Q: What does r²SCAN+rVV10 give for Se₈S (space group #5)?
A: The ρ_calc is 4.60 g/cc and the ΔE vs. competing phases is 15 meV/atom.

Q: What does DFT (r2SCAN) give for MgSb (space group #61) (carriers: holes, per-atom: 0.1) (remark: the doped crystal may be unstable)?
A: The r2SCAN Tc for p-type doping of 0.1 holes per atom is 4.6 K, the anisotropic Tc at a doping of 0.1 holes per atom (r2SCAN) is 5.1 K, the r2SCAN electron-phonon coupling constant λ at a doping of 0.1 holes per atom is 0.86 and the logarithmic average frequency of the Eliashberg function α²F(ω) from r2SCAN with 0.1 doped holes per atom is 8.0 meV.

Task: estimate the DFT (r2SCAN) result for the (110) surface of V2Mn5Co2Ga3 (space group Immm).
Answer: surface energy 1.97 J m⁻²

Task: estimate the HISS result for Zn₃WN₄ (space group #215).
Answer: band gap calculated with HISS 3.70 eV and computed excess of the smallest direct bandgap over the fundamental bandgap at the HISS level 0.52 eV
Experimentally, Zn3WN4 (Pmn21) has a band gap of 4.0 eV (powder, diffuse reflectance).

Q: What does DFT (r2SCAN) give for ZnGa₂GeAs₄ (space group #121)?
A: The ΔEf is -0.34 eV/atom.

Task: estimate the DFT (r2SCAN) result for an YMg₅Al₉C₁₀(0 0 1) slab (space group #8).
Answer: surface energy 1.35 J m⁻²

Task: estimate the DFT (r2SCAN) result for HfNb₂Cu (space group #129).
Answer: atomic volume 17.4 Å³/atom

Q: What does hybrid DFT (HSE06) give for BaZn2As2 (space group P-3m1)?
A: The computed band-gap energy is 0.95 eV.
When BaZn2As2 (tetragonal ThCr2Si2-type (beta), I4/mmm) is measured, the band gap is 0.23 eV (ceramic, four-probe dc conductivity).

Q: What does linear response in r²SCAN give for NbOsSn (space group #216)?
A: The electron-phonon mass enhancement parameter λ is 1.17.

Q: What does DFT (PBEsol) give for the (112) surface of TiTaB2 (space group Pmc21)?
A: The surface energy is 3.52 J m⁻².

Task: estimate the DFT (r2SCAN) result for Y₂Sc₄Si₆O₂₁ (space group #12).
Answer: shear modulus 72 GPa and Young modulus 188 GPa

Q: What does DFT (r2SCAN) give for Gd2W3O12 (space group P213)?
A: The min. optical phonon freq. is 31 cm^-1.